DFT results

| Formula | Symmetry | Case | Method | Calculated min. direct gap [eV] | experiment |
|---|---|---|---|---|---|
| cubic SrF2 | Fm-3m | - | GW (G₀W₀@PBE) | 10.31 | - |
| Li2O | Fm-3m | - | HSE06 | 7.058 | - |
| Sr2AsI | R-3m | - | LDA | 1.310 | - |
| MgO | - | strained +6.75% in shear between [001] and [110] | GW (G₀W₀@PBE) | 6.832 | unstrained MgO (magnesia, Fm-3m): band gap = 7.8 eV |
| 2H-LiNbS2 | P63/mmc | uniaxially strained by -1.5% along [0001] | GW (G₀W₀@PBE) | 1.982 | - |
| CsCl | P63/mmc | - | HSE06 | 5.654 | CsCl (CsCl type, Pm-3m): band gap = 8.3 eV (mostly low-temperature values) |
| CaAlSiH | P3m1 | - | GLLB-SC | 1.803 | - |
| 3C-SiC | - | at 3 GPa | GW (G₀W₀@PBE) | 5.641 | SiC (3C, F-43m) at ambient pressure: smallest direct gap = 5.8 eV (X5v-X1c critical point transition, assigned with band calculation, reflectivity) |
| Al2PSb | P-4m2 | uniaxially strained by -1% along [100] | PBEsol0 | 1.835 | - |
| 2H-SnS2 | P-3m1 | - | PBE+D3(BJ) | 1.623 | smallest direct gap = 2.88 eV (CdI2 type, single crystal, forbidden direct transitions, optical absorption) |
| cubic AlP | - | - | HSE06@PBE | 4.165 | smallest direct gap = 3.62 eV (zincblende, 300 K, excitonic gap, photoluminescence) |
| In2AlPSb2 | I-4m2 | using the Ga2AlPSb2 cell parameters | PBE+D3(BJ) | 0.734 | - |
| InN | - | - | HSEsol | 0.680 | band gap = 0.7 eV (wurtzite, 298 K, approximate) |
| MgZnO2 | P-6m2 | (0001) in-plane biaxial strain of +2%, no out-of-plane cell relaxation | GW (G₀W₀@PBE) | 3.587 | MgZnO2 (alloy, P63mc): band gap = 4.5 eV (film) |
| cubic VFeSb | - | at 4 GPa | HSE06 | 2.155 | - |
| cubic antiperovskite K3BrO | - | - | PBE+D3(BJ) | 0.903 | - |
| InBN2 | P-4m2 | (001) in-plane biaxial strain of -3%, no out-of-plane cell relaxation | GW (G₀W₀@PBE) | 1.645 | - |
| InAlN2 | P3m1 | -0.8% (0001) biaxial strain | WC | 0.891 | Al0.5In0.5N (alloy, wurtzite, P63mc): optical gap = 2.56 eV (film, sputtered on sapphire, degenerate n-type 10^20-10^21 cm-3, Burstein-Moss shifted) |
| B2AsSb | P-4m2 | - | PBE0 | 2.192 | - |
| GaAs | - | strained +1.5% in shear between [110] and [001] | PBEsol | 0.319 | unstrained GaAs (sphalerite, F-43m): band gap = 1.43 eV (at Γ) |
| ScAl3N4 | P3m1 | - | GW (G₀W₀@PBE) | 4.462 | - |
| PbS | P63/mmc | - | HSE06@PBE | 1.892 | PbS (rocksalt, Fm-3m): smallest direct gap = 0.41 eV (300 K, direct) |
| KAsF6 | R-3m | - | GW (G₀W₀@PBE) | 9.928 | - |
| RuSe2 | Pnnm | - | LDA | 1.044 | - |